Compound & Space group & System & Theory & Remark & Result & measured \\
\hline
NiCu4Al5 & C2/m & (40-1) surface, no spin & r2SCAN meta-GGA & - & surface energy γ 1.65 J/m2 & - \\
cubic Cu$_{3}$As & Pm$\bar{3}$m & (111) surface & the study of adsorption in HSE06+D4 (starting from r2SCAN's structures) & - & adsorption energy ΔE_S calculated with HSE06+D4 -0.69 eV & - \\
tetragonal CdBeS$_{2}$ & I$\bar{4}$2d & - & r2SCAN+rVV10 & - & cell volume per atom 18.8 Å3/atom & - \\
Cs2NpO4 & I4/mmm & - & r2SCAN+U & - & reaction energy for O$_{2}$ evolution 6.19 eV per molecule; first-step weight loss due to O$_{2}$ release 1.4 % & - \\
rhombohedral MgZrO$_{3}$ & R$\bar{3}$ & - & the study of doping limits (r2SCAN, against HSE06's band edges) & - & p-type doping limit above the VBM 2.26 eV; upper limit of the Fermi level under n-type doping, measured down from the CBM 0.90 eV & - \\
Hf3Cu4Ga4 & Immm & (015) surface & r2SCAN meta-GGA & - & surface energy γ 1.82 J/m2 & - \\
tetragonal Ti$_{4}$Pb & I4/m & (121) surface & r2SCAN meta-GGA & - & surface energy γ 1.51 J/m2 & - \\
triclinic Y$_{16}$C$_{7}$AsS$_{8}$ & P$\bar{1}$ & - & HSE06 hybrid DFT & - & D$_{calc}$ 4.92 g/cm³; E$_{hull}$ (compound itself excluded from the hull) 13 meV per atom & - \\
Hf20RhAg3Sn12 & P-31m & - & r2SCAN meta-GGA & - & cell volume per atom 20.9 Å3/atom & - \\
orthorhombic Sc$_{3}$As$_{2}$Se & Immm & (010) surface & r2SCAN meta-GGA & - & work function Φ 3.40 eV & - \\
orthorhombic PrFe$_{2}$GeC & Cmcm & - & r2SCAN meta-GGA & 4f moments left out & largest atom-resolved magnetic moment 2.25 μ_B; volume magnetization μ$_{0M}$ 0.00 T; magnitude of the spin polarisation of the Fermi-level density of states 0.00 %; energy by which FM order is favored over the best competing order -172 meV per magnetic atom & - \\
beta′-NbRu & - & - & r2SCAN meta-GGA & - & magnetization M 0.00 μ_B/atom & - \\
cubic YIn$_{7}$Al$_{24}$P$_{32}$ & P$\bar{4}$3m & - & r2SCANh & - & calculated E$_{g}$ (with SOC) 2.44 eV; D$_{calc}$ 3.02 g/cm³; E$_{hull}$ (compound itself excluded from the hull) 45 meV per atom & - \\
Ag16Hg8FeSn7Se8S24 & Cm & - & r2SCAN+rVV10 & - & shear modulus 12 GPa; elastic modulus 33 GPa & - \\
orthorhombic CsNaS$_{3}$ & Cmc2$_{1}$ & - & derived from HSE06, and from the study of self-trapping (r2SCAN, with the carrier's self-interaction removed), with any spin-orbit correction & - & calculated bandgap with any SOC correction, minus the depth of the electron polaron level 0.77 eV & - \\
sillimanite (Al2SiO5) & Pnma & - & HSE06 hybrid DFT & - & calculated band gap 7.07 eV & band gap 9.1 eV (single crystal, XPS valence edge plus core-level electron energy loss onset) \\